Calculated properties

In experiments on unstrained SnO2 (P42/mnm), the volume is 11.92 Å³/atom (diffraction).
Q: What does DFT (PBEsol) give for rutile tin dioxide (biaxially strained by +3.6% in the (110) plane)?
A: The mean atomic volume is 13 Å^3/atom.

Task: estimate the HSE06 hybrid DFT result for Al₂B₃As₃Sb₂ (space group Imm2) (under 16 GPa).
Answer: mean atomic volume 17 Å^3/atom

As measured, unstrained Hf3N4 (I-43d) has a volume of 10.75 Å³/atom (diffraction).
Task: estimate the DFT (PBEsol) result for Th3P4-type hafnium(IV) nitride (uniaxial [110] strain of +3%).
Answer: mean atomic volume 11 Å^3/atom

Task: estimate the HSE06 hybrid DFT result for GePb2Te3 (space group P-3m1).
Answer: mean atomic volume 32 Å^3/atom

Q: What does rev-vdW-DF2 give for YOsGe₃ (space group I4mm)?
A: The mean atomic volume is 20 Å^3/atom.

Task: estimate the HSE12s result for Mg₄IrPdIn₂ (space group P6̄m2).
Answer: mean atomic volume 20 Å^3/atom

Task: estimate the CHGNet 0.3.0 (machine-learned potential) result for MgZnTe₂ (space group Pmc2₁) (biaxially strained by +1.2% in the (100) plane).
Answer: mean atomic volume 32 Å^3/atom

Q: What does PET-OMAD-S (machine-learned potential) give for NbTi3Ge2 (space group I4mm)?
A: The mean atomic volume is 16 Å^3/atom.

Q: What does SevenNet-0 (machine-learned potential) give for NaCuHgHfSSe₃ (space group P1)?
A: The mean atomic volume is 27 Å^3/atom.

Task: estimate the PBEsol+D3(BJ) result for Ba₃AlO (space group Pm3̄m).
Answer: mean atomic volume 30 Å^3/atom

Q: What does DFT (PBEsol) give for MgB₂O₄ (magnesium metaborate) (space group Cccm)?
A: The mean atomic volume is 8 Å^3/atom.

Q: What does HISS+SOC give for Mo₆PtGa (space group Pm3̄)?
A: The mean atomic volume is 15 Å^3/atom.

When unstrained LuPO4 (I41/amd) is measured, the volume is 11.40 Å³/atom (diffraction).
Q: What does r2SCAN meta-GGA give for zircon-type lutetium phosphate (uniaxial [001] strain of -1.5%)?
A: The mean atomic volume is 11 Å^3/atom.

Q: What does DFT (PBEsol) give for Ca2ScO3 (space group Immm)?
A: The mean atomic volume is 12 Å^3/atom.

Q: What does SG4 give for IrPdIn (space group C2/m)?
A: The mean atomic volume is 16 Å^3/atom.

Q: What does r2SCAN meta-GGA give for Cu3Au-type PtNi₃ (biaxially strained by +1% in the (110) plane)?
A: The mean atomic volume is 12 Å^3/atom.

Task: estimate the r2SCAN meta-GGA result for zincblende magnesium selenide.
Answer: mean atomic volume 26 Å^3/atom

Q: What does DFT (PBEsol) give for CdPbGeO₄ (space group Pmc2₁) (biaxially strained by -0.8% in the (100) plane)?
A: The mean atomic volume is 14 Å^3/atom.

Q: What does DFT (PBEsol) give for Zr2As2O (space group C2/m)?
A: The mean atomic volume is 19 Å^3/atom.

Q: What does HSE06 hybrid DFT give for NbPt (space group Amm2)?
A: The mean atomic volume is 16 Å^3/atom.

Q: What does PET-MAD-S 1.6 (machine-learned potential) give for tetragonal scheelite lutetium niobate (biaxially strained by +1% in the (001) plane)?
A: The mean atomic volume is 12 Å^3/atom.

Q: What does r2SCAN meta-GGA give for AlB₄N₅ (space group R3m) (under 5 GPa)?
A: The mean atomic volume is 7 Å^3/atom.

Q: What does MACE-MPA-0 (machine-learned potential) give for Ti₂ZnN MAX phase (uniaxial [11̄00] strain of +1.2%)?
A: The mean atomic volume is 14 Å^3/atom.

Q: What does vdW-DF3-opt1 give for inverse perovskite Ti₃InN (biaxially strained by -2% in the (001) plane)?
A: The mean atomic volume is 14 Å^3/atom.